compound, space group, system, functional, remark, result, experiment
Ta3SeI7, P63mc, at 4 GPa, PBE+D3(BJ), -, lowest zone-center optical phonon frequency (negative if imaginary) 28.85 1/cm, -
BSbO4, "I4_1/amd, #141", -, r2SCAN meta-GGA, -, lowest zone-center optical phonon frequency (negative if imaginary) 152.6 1/cm; average high-frequency dielectric constant 4.153; direction-averaged n(0) 2.038; refractive index difference n_e − n_o -0.023, -
ordered CuIn0.5Ga0.5O2, "P-3m1, #164", -, r2SCAN meta-GGA, -, Hill shear modulus 46.73 GPa; Young's modulus (Voigt–Reuss–Hill average) 127.2 GPa; C11 200.8 GPa; C12 92.09 GPa; C13 111.2 GPa, -
anatase TiO2, "I4_1/amd, #141", (110) plane strained biaxially by +1%, revPBE, -, "theoretical direct gap E_g,dir 2.470 eV", "unstrained TiO2 (anatase, I41/amd): smallest direct gap 3.5 eV"
AgO4I, "I-42m, #121", (001) plane strained biaxially by -1%, PBE+D3(BJ), -, lowest zone-center optical phonon frequency (negative if imaginary) 66.98 1/cm, -
In2AlAs2Sb, I-4m2, -, PET-MAD-S 1.6 (machine-learned potential), -, atomic volume 28.4 Å3/atom, -
GeSi2, "I-4m2, #119", (001) plane strained biaxially by -0.5%, Tersoff (force field), -, atomic volume 20.7 Å3/atom, -
Hf6NbC4N3, "R3m, #160", (11-20) plane strained biaxially by -1%, DFT (PBEsol), -, atomic volume 11.6 Å3/atom, -
Fe3CoPtNi, "P4mm, #99", -, DFT-LDA, -, electron spin polarization in an energy window around E_F -60.30 %; highest spin moment of any atom 2.671 Bohr magnetons, -
Sn3ZnO4, Cm, -, rev-vdW-DF2, -, "theoretical direct gap E_g,dir 1.269 eV", -
NaAgGa8, C2/m, -, rVV10, doubtful, average DOS within approximately ±0.2 eV of the Fermi level 0.268 states/eV per atom, -
PbHfO3, I4/m, -, SevenNet-0 (machine-learned potential), -, atomic volume 17.7 Å3/atom, PbHfO3 (Pbam): volume 14.12 Å³/atom (diffraction)
ordered Ta0.75Nb0.25C, "C2/m, #12", -, DFT (PBE), -, theoretical band gap 0.00 eV, -
Hf3P2S3, "P-62m, #189", -, MACE-MPA-0 (machine-learned potential), -, lowest zone-center optical phonon frequency (negative if imaginary) 74.73 1/cm, -
CoInCu, "P3m1, #156", -, DFT (PBEsol), -, atomic volume 14.6 Å3/atom, -
TiSSe, -, "two-dimensional (2D) nanosheet, uniaxial strain ε_yy = +2.4%, y in-plane and ⊥ shortest lattice vector", r2SCAN+rVV10, -, theoretical band gap 0.00 eV, -
zinc blende Si0.5Ge0.5, -, (001) plane strained biaxially by -1.6%, DFT (PBEsol), -, "ΔE vs. the undeformed cell 5.468 meV per atom; average in-plane normal stress (+ tensile, − compressive) -2.557 GPa", -
gamma-MoNi3, -, -, DFT (PBEsol), -, maximum distance from Ni to its first-shell neighbors 2.560 Å, -
In3As2Sb, "P3m1, #156", -, DFT (PBEsol), -, atomic volume 30.3 Å3/atom, -
GaSb, -, [111] axis strained uniaxially by -3%, rev-vdW-DF2, without LO-TO splitting, highest phonon wavenumber at q = 0 (without LO–TO splitting) 217 1/cm, "unstrained GaSb (zinc blende, F-43m): highest zone-centre phonon 225.6 cm⁻¹ (Raman scattering)"
Zn2SSe, P3m1, +0.5% biaxial strain in the (0001) plane, DFT (PBE), -, lowest zone-center optical phonon frequency (negative if imaginary) 60.90 1/cm; average high-frequency dielectric constant 6.514; direction-averaged n(0) 2.552, -
Zn2HgS2Te, "P3m1, #156", -, Stillinger-Weber (force field), -, bulk modulus 93 GPa, -
SiC, "P3m1, #156", (10-10) plane strained biaxially by +2.4%, DFT (PBEsol), -, atomic volume 10.7 Å3/atom, unstrained SiC (R3m): volume 10.33 Å³/atom (diffraction)
ZrMoS4, "P2/m, #10", -, rev-vdW-DF2, -, atomic volume 19.4 Å3/atom, -